DFT results

beta-BiI [C2/m, No. 12] by r2SCAN+rVV10 => calculated E$_g$ 0.9 eV [measured: band gap = 0.09 eV (ARPES)]
Sr$_4$SiI$_4$ [C2/m, No. 12] by r2SCAN+rVV10 => calculated E$_g$ 0.5 eV
ordered Ta$_3$In$_{0.5}$Ga$_{0.5}$ [Pm$\bar{3}$, No. 200] by r²SCAN => calculated E$_g$ 0.0 eV
LiV2H6 [I4/mmm] by HSE06 => calculated E$_g$ 0.0 eV
gallium vanadium oxide Ga$_3$VO$_7$ [R3m, No. 160] by r²SCAN => calculated E$_g$ 3.7 eV
SrYb2I6 [P-62m] by HSE06 => calculated E$_g$ 3.2 eV
sodium nickel titanium chloride NaNiTiCl$_7$ [P$\bar{1}$, No. 2] by PBE => calculated E$_g$ 0.7 eV
thallium thorium fluoride TlThF$_5$ [P2$_1$/m, No. 11] by HSE06 => calculated E$_g$ 5.5 eV
Y2Mg3Sb4 [P-3m1] by HSE06 => calculated E$_g$ 0.6 eV
lithium silver gallium sulfide LiAgGa$_2$S$_4$ [I$\bar{4}$, No. 82] by PBE => calculated E$_g$ 1.9 eV
BaPa2TiN5 [Immm] by r²SCAN => calculated E$_g$ 0.0 eV
ordered LiBa₀.₅Sr₀.₅P [P-3m1, No. 164] by r2SCANh => calculated E$_g$ 1.8 eV
MnVOF3 [Amm2] by r2SCAN+rVV10 => calculated E$_g$ 1.0 eV
RbNbBr3 [P63/mmc] by r2SCAN+rVV10 => calculated E$_g$ 1.3 eV
rubidium bismuth fluoride RbBiF$_6$ [R$\bar{3}$, No. 148] by DD-r2SCANH with spin-orbit coupling => calculated E$_g$ 8.6 eV
indium hafnium niobium oxide InHf$_2$NbO$_8$ [P1, No. 1] by HSE06 => calculated E$_g$ 4.7 eV
Rb2AuInI6 [P1] by HSE06 => calculated E$_g$ 2.6 eV
sodium bismuth oxide Na$_2$BiO$_3$ [C2, No. 5] by DD-r2SCANH with spin-orbit coupling => calculated E$_g$ 3.3 eV
copper tin fluoride CuSnF$_6$ [P$\bar{1}$, No. 2] by optB86b-vdW => calculated E$_g$ 0.3 eV
thallium scandium bromide Tl$_3$ScBr$_6$ [R$\bar{3}$, No. 148] by r2SCAN+rVV10 => calculated E$_g$ 2.9 eV
bismuth fluoride BiF$_3$ [Ama2, No. 40] by HSE06 => calculated E$_g$ 6.8 eV
potassium aluminum chromium oxide KAlCr$_2$O$_8$ [C2/m, No. 12] by HSE06 => calculated E$_g$ 3.7 eV
Lu$_2$TaO$_4$(AsO$_4$) [I$\bar{4}$m2, No. 119] by HSE06 => calculated E$_g$ 5.9 eV
rubidium copper scandium fluoride Rb$_2$CuScF$_6$ [Fm$\bar{3}$m, No. 225] by HSE06 => calculated E$_g$ 3.8 eV
cesium tantalum tin arsenide Cs$_3$TaSnAs$_4$ [Cmc2$_1$, No. 36] by HSE06 => calculated E$_g$ 1.2 eV
Li-Mg-Zr-Rh compound LiMgZrRh [F$\bar{4}$3m, No. 216] by r²SCAN => calculated E$_g$ 0.0 eV
ordered Ga$_{0.5}$Al$_{0.5}$Te [Pna2$_1$, No. 33] by r²SCAN => calculated E$_g$ 1.3 eV
LaCu2BS4 [Ama2] by HSE06 => calculated E$_g$ 2.3 eV
Li3NiO3 [P312] by r²SCAN => calculated E$_g$ 0.5 eV
LiCoO2 [P-1] by HSE06 => calculated E$_g$ 1.8 eV
lutetium cadmium niobium oxide LuCd$_2$NbO$_6$ [R3, No. 146] by r2SCANh => calculated E$_g$ 4.3 eV
bismuth magnesium aluminum sulfide BiMg$_2$AlS$_5$ [P3m1, No. 156] by DD-RSH-CAM with spin-orbit coupling => calculated E$_g$ 2.2 eV